DFT results

Crystal  Symmetry  System  Method  Remark  Theoretical electronic band gap [eV]  observed
perovskite BaZrS3  Pnma  on the r2SCAN+rVV10 structure  G0W0@PBE  -  1.97  band gap = 1.94 eV (powder)
BaGa₄Se₇  Pc, no. 7  lattice parameters and atomic positions from r2SCAN+rVV10  HISS  -  3.00  band gap = 2.73 eV
monazite-type SrSeO₄  -  single point on the r2SCAN geometry  r2SCAN0  -  7.14  -
ScSI  Pmmn, no. 59  -  HSE06 hybrid DFT  -  2.86  -
Tl₃VS₄  I4̄3m, no. 217  lattice parameters and atomic positions from r2SCAN+rVV10  mBJ  -  2.02  optical gap = 1.8 eV (optical transmittance edge)
PbCuAsS₃  Pmn2₁, no. 31  single point on the r2SCAN geometry  CAM-B3LYP  -  4.24  band gap = 1.33 eV (295 K)
CsNbB₂O₆  Pmn2₁, no. 31  -  revTPSS  -  3.43  -
CaSnSiO₅  C2/c, no. 15  -  GGA-PBE  -  3.25  -
CaSiN₂  Pbca, no. 61  single point on the r2SCAN geometry  r2SCANh  -  4.73  optical gap = 4.5 eV (at an unstated temperature, by diffuse reflectance)
α-GeTe  -  -  AM05  -  0.41  optical gap = 0.5 eV
lorándite TlAsS₂  -  lattice parameters and atomic positions from r2SCAN+rVV10  PBE0  -  2.84  band gap = 2.25 eV (lorandite, single crystal, polarized optical spectroscopy)
NaH3Se2O6  P21/c  on the r2SCAN structure  G0W0@r2SCAN  -  7.33  optical gap = 4.9 eV (single crystal, 298 K, approximate value, optical absorption edge)
OsSb₂  Pnnm, no. 58  -  MS2  -  0.35  band gap = 0.2 eV
2-MnP₄  -  single point on the r2SCAN geometry  mTASK  -  0.88  MnP4 (monoclinic 8-layer (8L), C2/c): band gap = 0.28 eV (single crystal, thermal gap, twice the resistivity activation energy, resistivity vs temperature)
B4C  Cm  on the r2SCAN structure  DD-r2SCANH  -  4.08  B4C (icosahedral, R-3m): band gap = 2.0 eV
h-TbInO₃  -  single point on the r2SCAN geometry  LC-ωPBE  4f levels left out  8.80  -